Relaxed structures from a DFT study of Si on O's site in BeO (P63mc)

They can include metastable forms and reference structures, such as a clean host or a free molecule. Learned potentials proposed many of the starting structures, and made any amorphous part.

A periodic cell (Be52O51Si, charge +6), relaxed in HSE06 with forces of up to 0.16 eV/Å left:
104
Lattice="6.7271 6.991 0 -2.6908 9.3213 0 4.0363 2.3303 8.741" pbc="T T T"
Be 5.38 6.059 0.049
Be 0.037 6.181 0.035
Be 2.712 6.173 0.033
Be 1.374 8.503 0.028
Be 2.685 10.865 0.035
Be 1.379 13.162 0.03
Be 4.056 13.161 0.03
Si 0.07 1.446 0.095
Be 1.457 3.905 0.051
Be 3.982 8.506 0.076
Be 0.142 10.867 0.05
Be 5.331 10.98 0.2
O 1.369 3.831 1.689
O 0.024 6.185 1.689
O 2.712 6.177 1.71
O 5.396 6.166 1.699
O 6.795 8.431 1.72
O 1.375 8.504 1.682
O 4.09 8.515 1.681
O 0.038 10.832 1.687
O 2.729 10.811 1.668
O 5.39 10.862 1.749
O 1.383 13.173 1.716
O 4.051 13.162 1.683
Be 2.742 3.102 2.216
Be 1.378 5.377 2.212
Be 4.012 5.394 2.196
Be 2.751 7.741 2.216
Be 1.399 10.04 2.245
Be 2.709 12.33 2.215
Be 0.357 7.547 2.342
Be 5.336 7.696 2.286
Be 4.048 10.062 2.277
Be 6.735 10.22 2.307
Be 5.396 12.433 2.267
Be 3.75 14.518 2.33
Be 1.451 1.103 2.424
O 0.038 7.735 3.847
O 4.097 14.724 3.818
O 2.698 3.05 3.865
O 1.348 5.399 3.865
O 2.717 7.732 3.86
O 8.104 7.732 3.888
O 5.422 7.765 3.86
O 1.383 10.06 3.892
O 4.052 10.06 3.907
O 6.756 10.067 3.879
O 2.713 12.374 3.893
O 5.393 12.396 3.877
O 4.076 5.401 3.989
Be 4.041 3.761 4.275
Be 2.628 6.219 4.305
Be 1.358 3.849 4.389
Be 5.569 6.282 4.36
Be 1.387 8.517 4.422
Be 4.056 8.513 4.42
Be 0.05 10.812 4.42
Be 2.722 10.814 4.41
Be 5.397 10.846 4.42
Be 4.078 13.152 4.412
Be 6.706 13.168 4.394
Be 5.441 15.491 4.406
Be 6.741 8.541 4.456
Be 4.179 5.459 5.645
O 5.474 6.209 5.979
O 4.035 13.183 6.046
O 6.679 13.196 6.027
O 5.409 15.498 6.042
O 6.738 17.801 6.046
O 3.986 3.912 6.104
O 2.731 6.136 6.061
O 1.374 8.478 6.056
O 4.062 8.483 6.054
O 6.751 8.519 6.072
O 5.417 10.845 6.054
O 8.1 10.848 6.058
O 2.7 10.848 6.183
Be 2.656 2.982 6.455
Be 1.303 9.998 6.545
Be 4.146 10.011 6.539
Be 2.716 12.449 6.455
Be 7.882 12.385 6.468
Be 5.413 7.736 6.594
Be 8.064 7.706 6.59
Be 2.725 7.765 6.61
Be 6.73 10.047 6.604
Be 5.368 12.387 6.58
Be 4.082 14.731 6.582
Be 6.732 14.734 6.591
Be 2.95 5.108 7.223
Be 2.736 10.751 8.075
O 8.24 12.353 8.144
O 6.749 5.389 8.247
O 5.405 7.719 8.245
O 8.092 7.719 8.249
O 4.091 10.044 8.217
O 2.741 12.375 8.249
O 5.431 12.385 8.235
O 6.759 14.71 8.246
O 8.083 17.042 8.235
O 2.721 7.733 8.26
O 6.765 10.061 8.251
O 9.477 10.054 8.251
O 4.017 5.343 8.362

A periodic cell (Be52O51Si, charge +5, net moment 1 μB), relaxed in HSE06:
104
Lattice="6.7271 6.991 0 -2.6908 9.3213 0 4.0363 2.3303 8.741" pbc="T T T"
Be 0.043 6.175 0.04
Be 2.716 6.173 0.038
Be 1.376 8.504 0.033
Be 2.686 10.868 0.034
Be 1.377 13.162 0.034
Be 4.056 13.158 0.035
Si 0.069 1.448 0.107
Be 1.458 3.907 0.057
Be 5.384 6.059 0.059
Be 3.981 8.503 0.075
Be 0.14 10.868 0.057
Be 5.337 10.973 0.194
O 1.367 3.84 1.687
O 0.025 6.184 1.688
O 2.721 6.173 1.709
O 5.399 6.169 1.7
O 1.378 8.505 1.678
O 4.078 8.514 1.676
O 6.783 8.463 1.728
O 0.031 10.826 1.682
O 2.733 10.823 1.66
O 5.397 10.855 1.742
O 1.371 13.167 1.708
O 4.06 13.171 1.68
Be 2.719 3.074 2.218
Be 1.371 5.396 2.214
Be 4.035 5.386 2.194
Be 2.727 7.737 2.22
Be 1.398 10.045 2.231
Be 2.718 12.362 2.21
Be 0.2 7.641 2.28
Be 5.332 7.699 2.279
Be 4.049 10.064 2.267
Be -1.234 10.15 2.336
Be 6.749 10.179 2.302
Be 5.399 12.428 2.26
Be 3.934 14.627 2.26
O 4.098 14.722 3.825
O 2.698 3.052 3.868
O 1.349 5.399 3.868
O 0.039 7.735 3.852
O 2.719 7.734 3.865
O 8.103 7.727 3.879
O 5.42 7.764 3.857
O 1.378 10.058 3.868
O 4.055 10.059 3.888
O 6.753 10.071 3.883
O 2.712 12.383 3.872
O 5.391 12.396 3.876
O 4.075 5.4 3.991
Be 4.045 3.758 4.266
Be 2.629 6.22 4.3
Be 5.57 6.274 4.343
Be 1.356 3.847 4.382
Be 1.381 8.519 4.412
Be 4.056 8.522 4.421
Be 6.756 8.536 4.435
Be 0.042 10.805 4.4
Be 2.718 10.818 4.403
Be 5.39 10.845 4.42
Be 4.067 13.159 4.399
Be 6.708 13.177 4.38
Be 5.438 15.491 4.404
Be 4.184 5.455 5.64
O 5.472 6.214 5.974
O 4.025 13.179 6.048
O 6.68 13.198 6.025
O 5.408 15.498 6.046
O 6.749 17.798 6.046
O 3.985 3.914 6.115
O 2.731 6.135 6.06
O 1.38 8.49 6.06
O 4.059 8.499 6.06
O 6.756 8.519 6.064
O 5.401 10.845 6.062
O 8.098 10.848 6.057
O 2.699 10.851 6.072
Be 2.658 2.976 6.444
Be 2.723 12.396 6.478
Be 7.885 12.389 6.463
Be 5.412 7.746 6.585
Be 8.076 7.708 6.586
Be 2.726 7.773 6.608
Be 1.365 10.033 6.559
Be 6.717 10.045 6.597
Be 4.075 10.053 6.559
Be 5.362 12.389 6.574
Be 4.077 14.727 6.577
Be 6.739 14.745 6.586
Be 2.958 5.087 7.207
O 8.239 12.351 8.141
O 6.746 5.389 8.245
O 5.408 7.72 8.241
O 8.097 7.721 8.249
O 4.075 10.052 8.238
O 6.762 10.06 8.247
O 5.431 12.388 8.232
O 6.76 14.713 8.243
O 2.723 7.729 8.258
O 9.476 10.06 8.25
O 2.735 12.366 8.254
O 8.097 17.048 8.251
O 4.016 5.342 8.354
Be 2.741 10.738 8.594

A periodic cell (Be52O51Si, charge +3, net moment 1 μB), relaxed in HSE06 with forces of up to 0.11 eV/Å left:
104
Lattice="6.7271 6.991 0 -2.6908 9.3213 0 4.0363 2.3303 8.741" pbc="T T T"
Be 0.007 6.196 0.02
Be 2.696 6.203 0.025
Be 5.406 6.165 0.049
Be 1.34 8.535 0.01
Be 2.686 10.885 0.022
Be 1.359 13.206 0.022
Be 4.038 13.199 0.014
Be 1.395 3.877 0.064
Be 3.962 8.578 0.05
Be 5.329 10.903 0.056
Si 6.548 8.613 0.96
O -1.331 8.521 1.638
O 0.032 10.877 1.649
O 1.326 3.877 1.72
O 4.021 3.894 1.699
O -0.002 6.207 1.669
O 2.687 6.21 1.692
O 5.357 6.243 1.713
O 1.316 8.543 1.657
O 3.933 8.555 1.689
O 2.69 10.886 1.67
O 5.336 10.939 1.7
O 4.017 13.238 1.664
Be 2.686 3.089 2.212
Be 4.006 5.421 2.205
Be 1.342 5.473 2.21
Be 0.004 7.748 2.201
Be 2.606 7.772 2.213
Be -1.181 10 2.21
Be 1.37 10.09 2.19
Be 4.001 10.12 2.238
Be 2.697 12.43 2.187
Be 5.348 12.502 2.214
Be 4.046 14.772 2.205
Be 5.073 7.688 2.365
Be 6.669 10.451 2.389
O 1.327 5.44 3.849
O 8.061 7.77 3.815
O 1.338 10.091 3.838
O 4.053 14.767 3.838
O 2.685 3.099 3.883
O -0.005 7.769 3.852
O 2.673 7.777 3.853
O 5.356 7.775 3.887
O 4.035 10.091 3.864
O 6.712 10.122 3.897
O 2.702 12.42 3.853
O 5.384 12.433 3.852
O 4.035 5.432 3.968
Be 4.055 3.829 4.25
Be 1.33 3.911 4.391
Be 5.467 6.238 4.368
Be 2.604 6.262 4.353
Be 1.328 8.547 4.396
Be 6.727 8.549 4.389
Be 4.004 8.56 4.433
Be -0.001 10.834 4.354
Be 2.687 10.842 4.359
Be 5.344 10.893 4.432
Be 4.065 13.216 4.359
Be 6.712 13.219 4.399
Be 5.394 15.53 4.393
Be 4.032 5.505 5.897
O 2.669 6.223 6.012
O 5.409 6.206 6.016
O 1.347 8.54 6.045
O 6.73 8.535 6.04
O 9.416 8.525 6.024
O 2.708 10.821 5.997
O 8.065 10.876 6.043
O 4.09 13.211 5.996
O 6.745 13.205 6.045
O 5.388 15.539 6.041
O 4.029 3.878 6.079
O 4.041 8.518 6.056
O 5.381 10.869 6.056
Be 2.616 3.054 6.271
Be 2.912 12.295 6.449
Be 2.689 7.771 6.585
Be 5.387 7.758 6.588
Be 8.062 7.751 6.584
Be 1.355 10.072 6.569
Be 4.058 10.055 6.577
Be 6.708 10.078 6.58
Be 5.429 12.424 6.576
Be 8.068 12.439 6.585
Be 4.066 14.754 6.573
Be 6.733 14.759 6.58
Be 4.163 3.906 7.625
O 2.762 12.4 8.064
O 6.734 5.435 8.23
O 2.701 7.738 8.229
O 5.386 7.724 8.241
O 8.096 7.785 8.242
O 4.048 10.072 8.214
O 6.747 10.083 8.226
O 5.403 12.42 8.219
O 8.087 12.42 8.238
O 6.729 14.761 8.235
O 8.079 17.089 8.221
O 9.585 10.162 8.408
O 4.058 5.25 8.505
Be 2.713 10.838 8.724
Be 4.082 13.205 8.73

A periodic cell (Be52O51Si, charge +1, net moment 3 μB), relaxed in HSE06:
104
Lattice="6.7271 6.991 0 -2.6908 9.3213 0 4.0363 2.3303 8.741" pbc="T T T"
Be 2.703 10.876 0.004
Be 1.342 13.194 0.003
Be 4.031 13.213 0.004
Si 6.73 8.544 1.549
O 4.023 3.855 1.658
O 1.377 3.95 1.658
O 0.01 6.205 1.652
O 2.697 6.227 1.655
O 5.322 6.154 1.658
O -1.302 8.485 1.657
O 1.333 8.54 1.653
O 3.964 8.537 1.654
O 0.08 10.853 1.66
O 2.724 10.877 1.657
O 5.363 10.955 1.655
O 4.019 13.229 1.657
Be 2.693 3.092 2.202
Be 3.997 5.375 2.193
Be 1.374 5.486 2.19
Be 0.027 7.718 2.194
Be 2.636 7.771 2.192
Be 1.419 10.092 2.188
Be 4.051 10.104 2.199
Be 2.692 12.427 2.19
Be 5.352 12.492 2.19
Be 4.026 14.765 2.198
Be 5.054 7.581 2.33
Be -1.019 9.905 2.334
Be 6.728 10.476 2.332
O 1.347 5.446 3.836
O 0.005 7.76 3.845
O 2.684 7.77 3.84
O 1.36 10.089 3.835
O 4.048 10.096 3.842
O 2.691 12.428 3.847
O 5.382 12.44 3.838
O 4.037 14.765 3.84
O 2.691 3.1 3.856
O 4.028 5.422 3.851
O 5.333 7.742 3.891
O 8.119 7.734 3.895
O 6.726 10.153 3.892
Be 1.361 3.907 4.397
Be 4.038 3.875 4.372
Be 2.682 6.223 4.37
Be 5.386 6.19 4.396
Be 1.344 8.541 4.386
Be 6.728 8.545 4.363
Be 4.011 8.556 4.411
Be 0.031 10.869 4.398
Be 2.699 10.865 4.363
Be 5.36 10.897 4.411
Be 4.043 13.212 4.364
Be 6.73 13.207 4.386
Be 5.387 15.503 4.415
O 2.68 6.231 6.004
O 5.398 6.216 6.016
O 1.341 8.547 6.03
O 4.031 8.547 6.038
O 6.73 8.547 6.01
O 9.422 8.528 6.018
O 2.695 10.856 6.001
O 5.372 10.881 6.038
O 8.065 10.888 6.017
O 4.056 13.208 6.002
O 6.733 13.205 6.03
O 5.382 15.52 6.044
O 4.038 3.882 6.064
Be 2.637 3.074 6.493
Be 4.034 5.505 6.487
Be 2.753 12.391 6.481
Be 2.683 7.779 6.564
Be 5.387 7.775 6.553
Be 8.066 7.755 6.556
Be 1.349 10.093 6.56
Be 4.037 10.093 6.565
Be 6.719 10.099 6.553
Be 5.395 12.432 6.564
Be 8.074 12.437 6.561
Be 4.04 14.75 6.565
Be 6.731 14.755 6.572
O 4.037 5.496 8.115
O 9.369 10.067 8.118
O 2.745 12.396 8.112
Be 4.04 3.882 8.154
O 6.72 5.425 8.217
O 2.685 7.78 8.209
O 5.387 7.773 8.201
O 8.063 7.754 8.205
O 4.041 10.092 8.207
O 6.722 10.095 8.2
O 5.398 12.427 8.21
O 8.085 12.427 8.214
O 6.729 14.757 8.219
O 8.071 17.098 8.214
Be 5.389 6.229 8.726
Be 4.04 8.545 8.734
Be 6.727 8.545 8.734
Be 9.401 8.529 8.727
Be 2.702 10.861 8.728
Be 5.382 10.872 8.735
Be 8.057 10.872 8.725
Be 4.057 13.195 8.73
Be 9.416 13.226 8.728

A periodic cell (Be52O51Si, charge +1, net moment 1 μB), relaxed in HSE06:
104
Lattice="6.7271 6.991 0 -2.6908 9.3213 0 4.0363 2.3303 8.741" pbc="T T T"
Be 2.702 10.877 0.003
Be 1.342 13.195 0.002
Be 4.031 13.213 0.003
Si 6.725 8.541 1.554
O 1.366 3.939 1.66
O 4.023 3.859 1.657
O 0.012 6.202 1.651
O 2.697 6.225 1.654
O 5.331 6.172 1.659
O -1.298 8.478 1.654
O 1.335 8.539 1.651
O 3.971 8.538 1.655
O 0.074 10.85 1.662
O 2.721 10.877 1.656
O 5.357 10.959 1.653
O 4.018 13.232 1.656
Be 2.69 3.091 2.2
Be 3.999 5.38 2.191
Be 1.373 5.481 2.19
Be 0.03 7.715 2.194
Be 2.637 7.771 2.191
Be 1.417 10.091 2.188
Be 4.049 10.107 2.2
Be 2.691 12.428 2.189
Be 5.35 12.496 2.188
Be 4.028 14.767 2.197
Be -1.019 9.892 2.333
Be 6.711 10.484 2.338
Be 5.042 7.583 2.356
O 1.348 5.444 3.835
O 4.03 5.424 3.846
O 0.005 7.759 3.845
O 2.684 7.772 3.839
O 1.358 10.09 3.834
O 4.047 10.097 3.843
O 2.691 12.428 3.843
O 5.382 12.439 3.837
O 4.037 14.765 3.839
O 2.69 3.099 3.851
O 5.329 7.741 3.908
O 8.119 7.734 3.894
O 6.726 10.152 3.895
Be 1.363 3.905 4.399
Be 4.038 3.875 4.371
Be 2.683 6.224 4.368
Be 5.386 6.186 4.402
Be 1.342 8.542 4.384
Be 6.726 8.543 4.367
Be 4.007 8.56 4.417
Be 0.03 10.871 4.399
Be 2.697 10.866 4.362
Be 5.358 10.897 4.413
Be 4.042 13.212 4.363
Be 6.73 13.204 4.384
Be 5.386 15.502 4.416
O 4.039 3.883 6.048
O 2.679 6.231 6.001
O 5.399 6.214 6.019
O 1.341 8.546 6.027
O 4.029 8.547 6.041
O 6.731 8.547 6.012
O 9.424 8.53 6.02
O 2.695 10.854 5.997
O 5.372 10.882 6.038
O 8.067 10.888 6.019
O 4.057 13.209 5.999
O 6.733 13.205 6.027
O 5.383 15.521 6.044
Be 2.647 3.079 6.495
Be 4.033 5.498 6.486
Be 2.75 12.393 6.476
Be 2.682 7.778 6.564
Be 5.387 7.774 6.554
Be 8.069 7.757 6.556
Be 1.35 10.092 6.558
Be 4.037 10.094 6.566
Be 6.72 10.1 6.553
Be 5.395 12.432 6.563
Be 8.074 12.438 6.559
Be 4.041 14.749 6.565
Be 6.732 14.755 6.572
O 4.036 5.498 8.107
O 9.376 10.071 8.122
O 2.752 12.392 8.099
Be 4.053 3.886 8.195
O 6.721 5.425 8.217
O 2.685 7.78 8.209
O 5.389 7.771 8.202
O 8.067 7.756 8.205
O 4.042 10.091 8.207
O 6.724 10.096 8.2
O 5.398 12.428 8.21
O 8.084 12.427 8.212
O 6.729 14.759 8.218
O 8.072 17.098 8.212
Be 5.385 6.223 8.724
Be 4.041 8.542 8.732
Be 6.729 8.545 8.733
Be 9.404 8.534 8.724
Be 2.703 10.862 8.721
Be 5.384 10.873 8.732
Be 8.06 10.872 8.722
Be 4.053 13.194 8.728
Be 9.416 13.225 8.722

A periodic cell (Be52O51Si, charge +6), relaxed in DD-RSH-CAM with forces of up to 0.15 eV/Å left:
104
Lattice="6.7271 6.991 0 -2.6908 9.3213 0 4.0363 2.3303 8.741" pbc="T T T"
Be 5.385 6.058 0.045
Be 0.04 6.184 0.037
Be 2.713 6.175 0.029
Be 1.373 8.502 0.029
Be 2.659 10.877 0.045
Be 1.377 13.165 0.025
Be 4.054 13.162 0.031
Si 0.069 1.438 0.097
Be 1.462 3.908 0.057
Be 3.986 8.502 0.076
Be 0.133 10.872 0.053
Be 5.324 10.987 0.217
O 1.367 3.838 1.693
O 0.029 6.187 1.695
O 2.713 6.176 1.709
O 5.389 6.154 1.702
O 6.799 8.422 1.713
O 1.38 8.497 1.687
O 4.091 8.513 1.682
O 0.035 10.837 1.691
O 2.724 10.81 1.67
O 1.379 13.172 1.713
O 4.045 13.161 1.688
O 5.388 10.87 1.756
Be 2.741 3.105 2.216
Be 1.381 5.38 2.215
Be 4.008 5.39 2.175
Be 2.757 7.739 2.219
Be 1.395 10.034 2.247
Be 2.703 12.328 2.213
Be 5.335 7.69 2.285
Be 4.048 10.06 2.276
Be 6.734 10.24 2.312
Be 5.394 12.441 2.274
Be 3.736 14.51 2.338
Be 1.449 1.111 2.424
Be 0.369 7.542 2.351
O 4.092 14.724 3.819
O 2.701 3.053 3.861
O 1.352 5.401 3.868
O 0.042 7.731 3.851
O 2.719 7.726 3.863
O 8.107 7.738 3.884
O 5.426 7.762 3.856
O 1.383 10.058 3.892
O 4.052 10.057 3.905
O 6.757 10.072 3.875
O 2.709 12.372 3.889
O 5.392 12.399 3.881
O 4.074 5.397 4.002
Be 4.042 3.761 4.271
Be 2.633 6.215 4.303
Be 1.36 3.849 4.388
Be 5.569 6.284 4.36
Be 1.391 8.515 4.423
Be 4.057 8.51 4.418
Be 0.051 10.815 4.418
Be 2.722 10.813 4.394
Be 5.395 10.847 4.42
Be 4.075 13.149 4.413
Be 6.708 13.164 4.399
Be 5.442 15.492 4.402
Be 6.74 8.544 4.453
Be 4.18 5.45 5.644
O 5.472 6.207 5.971
O 4.035 13.18 6.045
O 6.687 13.186 6.032
O 5.411 15.496 6.039
O 6.738 17.808 6.043
O 3.991 3.911 6.101
O 2.742 6.134 6.07
O 1.374 8.48 6.056
O 4.063 8.483 6.052
O 6.751 8.517 6.069
O 5.415 10.843 6.053
O 8.098 10.841 6.053
O 2.702 10.849 6.191
Be 2.662 2.99 6.443
Be 2.716 12.45 6.45
Be 1.298 10 6.54
Be 4.15 10.009 6.539
Be 7.885 12.372 6.468
Be 5.413 7.733 6.591
Be 8.067 7.707 6.584
Be 2.726 7.772 6.611
Be 6.73 10.045 6.6
Be 5.369 12.386 6.579
Be 4.08 14.73 6.574
Be 6.735 14.729 6.588
Be 2.953 5.155 7.249
Be 2.733 10.75 8.056
O 8.26 12.347 8.139
O 6.749 5.393 8.245
O 5.406 7.717 8.245
O 8.096 7.721 8.247
O 4.088 10.046 8.21
O 2.731 12.377 8.243
O 5.421 12.389 8.24
O 6.755 14.709 8.246
O 8.083 17.036 8.226
O 2.721 7.731 8.267
O 6.766 10.062 8.25
O 9.484 10.051 8.261
O 4.013 5.329 8.377

A periodic cell (Be52O51Si, charge +5, net moment 1 μB), relaxed in DD-RSH-CAM with forces of up to 0.29 eV/Å left:
104
Lattice="6.7271 6.991 0 -2.6908 9.3213 0 4.0363 2.3303 8.741" pbc="T T T"
Be 0.044 6.174 0.041
Be 2.718 6.177 0.032
Be 1.375 8.504 0.033
Be 2.663 10.88 0.043
Be 1.375 13.164 0.028
Be 4.056 13.158 0.037
Si 0.057 1.446 0.106
Be 1.467 3.914 0.061
Be 5.387 6.056 0.056
Be 3.988 8.501 0.073
Be 0.135 10.87 0.059
Be 5.335 10.975 0.203
O 1.366 3.844 1.687
O 0.03 6.184 1.691
O 2.723 6.173 1.706
O 5.393 6.161 1.701
O 1.381 8.502 1.681
O 4.077 8.512 1.677
O 6.786 8.46 1.713
O 0.03 10.832 1.684
O 2.73 10.824 1.661
O 5.396 10.86 1.745
O 1.369 13.166 1.705
O 4.056 13.169 1.683
Be 2.719 3.077 2.219
Be 1.373 5.397 2.215
Be 4.032 5.385 2.172
Be 2.729 7.736 2.221
Be 1.395 10.043 2.234
Be 2.716 12.361 2.211
Be 0.214 7.634 2.29
Be 5.331 7.695 2.278
Be 4.048 10.063 2.268
Be -1.237 10.172 2.343
Be 6.748 10.189 2.303
Be 5.399 12.432 2.266
Be 3.917 14.616 2.271
O 4.094 14.722 3.83
O 2.7 3.054 3.866
O 1.353 5.401 3.868
O 0.042 7.731 3.857
O 2.72 7.729 3.866
O 8.105 7.732 3.881
O 5.422 7.761 3.852
O 1.377 10.055 3.869
O 4.054 10.057 3.887
O 6.753 10.075 3.879
O 2.708 12.381 3.872
O 5.391 12.398 3.879
O 4.072 5.396 4.004
Be 4.044 3.759 4.255
Be 2.633 6.217 4.296
Be 5.572 6.276 4.348
Be 1.356 3.848 4.379
Be 1.383 8.516 4.414
Be 4.057 8.52 4.419
Be 6.754 8.539 4.432
Be 0.043 10.806 4.4
Be 2.716 10.816 4.4
Be 5.389 10.846 4.42
Be 4.066 13.158 4.4
Be 6.71 13.174 4.385
Be 5.44 15.491 4.401
Be 4.183 5.449 5.638
O 5.471 6.21 5.968
O 4.025 13.175 6.049
O 6.688 13.189 6.03
O 5.409 15.495 6.047
O 6.748 17.804 6.044
O 3.985 3.916 6.117
O 2.74 6.131 6.066
O 1.38 8.491 6.061
O 4.058 8.499 6.06
O 6.755 8.517 6.061
O 5.4 10.843 6.061
O 8.094 10.841 6.051
O 2.699 10.853 6.072
Be 2.661 2.984 6.433
Be 2.723 12.397 6.473
Be 7.887 12.375 6.468
Be 5.411 7.744 6.581
Be 8.076 7.708 6.581
Be 2.727 7.778 6.61
Be 1.361 10.035 6.553
Be 6.717 10.043 6.594
Be 4.079 10.051 6.556
Be 5.364 12.387 6.574
Be 4.076 14.726 6.573
Be 6.74 14.74 6.585
Be 2.971 5.124 7.226
O 8.258 12.344 8.136
O 6.746 5.39 8.247
O 5.412 7.72 8.241
O 8.1 7.721 8.249
O 4.074 10.051 8.234
O 6.764 10.064 8.247
O 5.425 12.392 8.238
O 6.758 14.713 8.246
O 8.096 17.043 8.246
O 2.723 7.727 8.264
O 9.485 10.056 8.26
O 2.717 12.372 8.259
O 4.016 5.328 8.368
Be 2.738 10.739 8.559

A periodic cell (Be52O51Si, charge +3, net moment 1 μB), relaxed in DD-RSH-CAM with forces of up to 0.18 eV/Å left:
104
Lattice="6.7271 6.991 0 -2.6908 9.3213 0 4.0363 2.3303 8.741" pbc="T T T"
Be 0.007 6.194 0.02
Be 2.697 6.205 0.023
Be 1.338 8.534 0.01
Be 2.685 10.886 0.022
Be 1.36 13.205 0.018
Be 4.036 13.2 0.015
Be 1.398 3.877 0.068
Be 5.407 6.164 0.053
Be 3.95 8.582 0.059
Be 5.322 10.909 0.062
Si 6.539 8.614 0.945
O -1.33 8.52 1.641
O 1.327 3.885 1.723
O 4.02 3.893 1.7
O -0.003 6.211 1.671
O 2.685 6.211 1.692
O 5.35 6.236 1.719
O 1.318 8.541 1.658
O 3.93 8.552 1.694
O 0.032 10.874 1.651
O 2.69 10.886 1.671
O 5.338 10.943 1.704
O 4.018 13.237 1.665
Be 2.685 3.089 2.21
Be 4.003 5.42 2.193
Be 1.343 5.478 2.209
Be 0.004 7.749 2.2
Be 2.606 7.775 2.214
Be -1.179 9.997 2.208
Be 1.369 10.09 2.19
Be 3.999 10.122 2.243
Be 2.699 12.429 2.186
Be 5.348 12.503 2.215
Be 4.045 14.769 2.209
Be 5.067 7.683 2.367
Be 6.671 10.46 2.388
O 1.326 5.444 3.848
O 8.064 7.769 3.814
O 1.341 10.091 3.839
O 4.053 14.768 3.84
O 2.686 3.099 3.886
O -0.004 7.769 3.854
O 2.67 7.776 3.854
O 5.351 7.772 3.885
O 4.034 10.092 3.866
O 6.712 10.129 3.891
O 2.7 12.421 3.852
O 5.381 12.436 3.854
O 4.032 5.428 3.979
Be 4.057 3.829 4.233
Be 0.001 10.829 4.349
Be 1.325 3.917 4.386
Be 5.469 6.238 4.369
Be 2.599 6.266 4.355
Be 1.327 8.547 4.396
Be 4.003 8.559 4.432
Be 6.726 8.55 4.384
Be 2.688 10.842 4.362
Be 5.344 10.894 4.432
Be 4.064 13.217 4.362
Be 6.71 13.22 4.4
Be 5.395 15.529 4.393
Be 4.029 5.502 5.888
O 2.671 6.223 6.008
O 5.404 6.204 6.011
O 1.347 8.543 6.047
O 6.729 8.535 6.037
O 9.417 8.53 6.019
O 2.711 10.824 5.999
O 8.066 10.876 6.035
O 4.09 13.208 5.997
O 6.748 13.203 6.047
O 5.386 15.539 6.042
O 4.018 3.886 6.093
O 4.041 8.518 6.054
O 5.383 10.868 6.055
Be 2.62 3.059 6.223
Be 2.925 12.289 6.461
Be 2.689 7.771 6.583
Be 5.385 7.756 6.586
Be 8.063 7.753 6.581
Be 1.356 10.073 6.568
Be 4.06 10.053 6.577
Be 6.71 10.078 6.579
Be 5.432 12.424 6.575
Be 8.072 12.438 6.583
Be 4.065 14.754 6.57
Be 6.734 14.76 6.579
Be 4.164 3.898 7.632
O 2.768 12.397 8.057
O 6.734 5.434 8.231
O 2.7 7.737 8.23
O 5.387 7.723 8.241
O 8.098 7.785 8.242
O 4.048 10.069 8.214
O 6.747 10.085 8.226
O 5.405 12.421 8.219
O 8.089 12.418 8.242
O 6.73 14.76 8.235
O 8.079 17.09 8.223
O 9.6 10.162 8.436
O 4.063 5.238 8.522
Be 2.715 10.832 8.724
Be 4.086 13.204 8.728

A periodic cell (Be52O51Si, charge +1, net moment 3 μB), relaxed in DD-RSH-CAM with forces of up to 0.12 eV/Å left:
104
Lattice="6.7271 6.991 0 -2.6908 9.3213 0 4.0363 2.3303 8.741" pbc="T T T"
Be 2.703 10.876 0.004
Be 1.342 13.194 0.002
Be 4.031 13.213 0.004
Si 6.73 8.545 1.554
O 4.023 3.854 1.658
O 1.375 3.955 1.661
O 0.011 6.204 1.655
O 2.697 6.227 1.656
O 5.316 6.153 1.661
O -1.297 8.484 1.661
O 1.333 8.54 1.655
O 3.961 8.533 1.658
O 0.083 10.849 1.663
O 2.725 10.877 1.658
O 5.365 10.96 1.659
O 4.018 13.231 1.658
Be 2.694 3.092 2.202
Be 3.995 5.372 2.192
Be 1.377 5.488 2.189
Be 0.028 7.715 2.193
Be 2.633 7.772 2.191
Be 1.422 10.092 2.188
Be 4.051 10.105 2.2
Be 2.692 12.427 2.189
Be 5.35 12.495 2.189
Be 4.026 14.764 2.198
Be 5.045 7.576 2.333
Be -1.01 9.899 2.338
Be 6.728 10.486 2.336
O 1.347 5.447 3.837
O 0.006 7.76 3.846
O 2.683 7.77 3.84
O 1.361 10.089 3.835
O 4.047 10.097 3.844
O 2.691 12.428 3.847
O 5.382 12.441 3.838
O 4.037 14.764 3.841
O 2.691 3.1 3.857
O 4.027 5.422 3.851
O 5.328 7.739 3.891
O 8.125 7.731 3.894
O 6.726 10.159 3.892
Be 1.361 3.908 4.399
Be 4.038 3.875 4.37
Be 2.681 6.223 4.37
Be 5.385 6.189 4.397
Be 1.344 8.541 4.386
Be 6.728 8.545 4.365
Be 4.01 8.556 4.412
Be 0.031 10.868 4.399
Be 2.698 10.865 4.364
Be 5.36 10.898 4.412
Be 4.043 13.211 4.364
Be 6.73 13.207 4.386
Be 5.387 15.502 4.416
O 2.681 6.231 6.003
O 5.397 6.216 6.015
O 1.341 8.547 6.03
O 4.03 8.548 6.038
O 6.729 8.547 6.011
O 9.422 8.529 6.018
O 2.696 10.857 6
O 5.372 10.881 6.038
O 8.066 10.887 6.016
O 4.055 13.207 6.002
O 6.734 13.205 6.03
O 5.381 15.519 6.044
O 4.038 3.882 6.064
Be 2.635 3.073 6.491
Be 4.034 5.506 6.486
Be 2.755 12.39 6.48
Be 2.682 7.779 6.564
Be 5.386 7.775 6.552
Be 8.067 7.754 6.555
Be 1.349 10.093 6.559
Be 4.037 10.094 6.565
Be 6.719 10.1 6.552
Be 5.395 12.432 6.563
Be 8.074 12.437 6.56
Be 4.04 14.749 6.564
Be 6.731 14.755 6.572
Be 4.04 3.882 8.144
O 4.037 5.494 8.109
O 9.371 10.068 8.112
O 2.744 12.397 8.107
O 6.72 5.425 8.217
O 2.686 7.781 8.209
O 5.387 7.774 8.2
O 8.063 7.755 8.204
O 4.041 10.092 8.207
O 6.721 10.095 8.199
O 5.399 12.427 8.21
O 8.085 12.427 8.214
O 6.729 14.758 8.219
O 8.071 17.098 8.215
Be 5.388 6.231 8.724
Be 4.04 8.545 8.734
Be 6.726 8.545 8.733
Be 9.4 8.529 8.725
Be 2.704 10.861 8.726
Be 5.383 10.872 8.735
Be 8.056 10.871 8.723
Be 4.058 13.194 8.728
Be 9.416 13.228 8.726
